Simulation summary

According to vdW-DF2, Sc₂FeRu (space group P4/mmm) has a net moment of 0.27 μB per atom.
When unstrained ZrMo2O8 (Pmn21) is measured, the volume is 17.87 Å³/atom (diffraction). According to PBEsol, orthorhombic ZrMo₂O₈ (uniaxial strain ε = +1% along [010]) has a volume of 18.1 Å³ per atom.
At the r²SCAN level, TaIr₅ (space group C2/m) shows a lowest optical phonon at the zone centre (negative if imaginary) of 110.1 cm⁻¹.
According to PBEsol, Ca₂NiPtGa (space group Imm2) (remark: without LO-TO splitting) has a top optical phonon of 234 cm⁻¹.
At the rev-vdW-DF2 level, MoWS6 (space group P4cc) shows a highest zone-centre vibration of the computed cell of 545.8 cm⁻¹.
At the EAM (force field) level, TaTiW₈ (space group P-1) shows a lowest optical phonon at the zone centre (negative if imaginary) of 108.0 cm⁻¹.
At the r²SCAN level, Cu2OSe (space group I-42d) shows a density of states within about 0.2 eV of the Fermi level of 0.890 states/eV per atom.
According to PET-OMat-S (machine-learned potential), TaW₃CN₃ (space group Pmm2) has a lowest optical phonon at the zone centre (negative if imaginary) of 94.01 cm⁻¹.
As measured, unstrained NiSi (Pnma) has a band gap of 0 eV (metallic, no gap). At the HSE06 level, NiSi (space group Pmmn) (+2.25% shear strain between [001] and [010]) shows a theoretical band gap of 0.00 eV.
At the PET-OMAD-S (machine-learned potential) level, ordered In₀.₅Ga₁.₅PBi (space group P-4m2) shows an elastic constant C44 of 21.41 GPa, a Poisson's ratio (Hill average) of 0.356, a longitudinal speed of sound in a polycrystal of 3.477 km/s, a transverse speed of sound in a polycrystal of 1.645 km/s and an elastic Debye temperature of 184.7 K.
At the optB88-vdW level, Al6ZrSn (space group Amm2) shows a theoretical band gap of 0.00 eV.
At the PBEsol level, ordered Cd₀.₅Zn₀.₅Se₀.₂₅Te₀.₇₅ (space group P-4m2) (remark: without LO-TO splitting) shows a top optical phonon of 193 cm⁻¹.